DFT results

formula & symmetry & case & expt. & theory & remark & result \\
\hline
ordered Ga$_{0.75}$Al$_{0.25}$P$_{0.25}$As$_{0.75}$ & Amm2, orthorhombic & ε_[010] = +1.6%, uniaxial & - & GLLB-SC & - & hole effective mass m$_h$* harmonically averaged over directions 0.163 m_0 \\
Y$_3$AlO$_6$ & R3, rhombohedral & - & - & PBEsol & - & a-axis length 5.520 Å; cell parameter along the c axis 14.17 Å; ρ 5.191 g cm⁻³; average nearest-neighbor distance 2.031 Å; minimum first-shell distance around O 1.938 Å; maximum first-shell O–neighbour separation r$_{max}$ 2.359 Å \\
AlBN$_2$ & P3m1, trigonal & under an applied pressure of 16 GPa & - & AM05 & - & hole effective mass m$_h$* harmonically averaged over directions 0.907 m_0 \\
Pb$_2$BiAsO$_6$ & P4/mmm, tetragonal & - & - & PBE & without LO-TO splitting & maximum zone-center phonon frequency (no LO-TO splitting) 586 1/cm \\
HfS$_2$ & P-3m1, trigonal & keeping the NbS$_2$ lattice & unstrained HfS2 (1T, P-3m1): highest zone-centre phonon 337.4 cm⁻¹ (single crystal, 300 K, Raman scattering) & rev-vdW-DF2 & without LO-TO splitting & maximum zone-center phonon frequency (no LO-TO splitting) 362 1/cm \\
Sr$_2$GaMnO$_5$F & Pmmm, orthorhombic & sheared by +4.5% between the [100] and [001] axes & - & HSE06 & not the ground state & net spin moment 0.30 Bohr magnetons per atom \\
CsHgBr$_3$ & Pm-3m, cubic & - & - & PBEsol & - & Hill shear modulus 10.15 GPa; VRH Young's modulus 27.23 GPa; elastic stiffness constant C$_{11}$ 48.31 GPa; elastic stiffness constant C$_{12}$ 18.98 GPa; elastic stiffness constant C$_{44}$ 7.90 GPa; Poisson's ratio ν$_H$ in the Hill approximation 0.342 \\
InAlN2 & P3m1 & - & Al0.5In0.5N (alloy, wurtzite, P63mc): optical gap 2.56 eV (film, sputtered on sapphire, degenerate n-type 10^20-10^21 cm-3, Burstein-Moss shifted) & PBE & - & calculated band-gap energy 0.87 eV \\
wurtzite BP & - & - & BP (F-43m): volume 11.77 Å³/atom (diffraction) & optB88-vdW & - & V/N 11.8 Å³ per atom \\
W$_2$Co$_2$CS & Pmn2$_1$, orthorhombic & - & - & SevenNet-0 (machine-learned potential) & without LO-TO splitting & maximum zone-center phonon frequency (no LO-TO splitting) 573 1/cm \\
Mg3SeTe2 & Imm2 & +0.75% biaxial strain in the (010) plane & - & LDA & - & V/N 29.9 Å³ per atom \\
wurtzite GaP & P6$_3$mc, hexagonal & +2% (10-10) biaxial strain & GaP (P63mc): a = 3.839, c = 6.34 Å (nanostructure, powder X-ray diffraction); unstrained GaP (cubic -43m, F-43m): density 4130 kg/m³, or 4.13 g/cm³ & PBEsol & - & cell parameter along the c axis 6.441 Å; ρ 4.047 g cm⁻³; average nearest-neighbor distance 2.358 Å; minimum first-shell distance around Ga 2.358 Å; maximum first-shell Ga–neighbour separation r$_{max}$ 2.398 Å; strain perpendicular to the (10-10) plane -1.041 % \\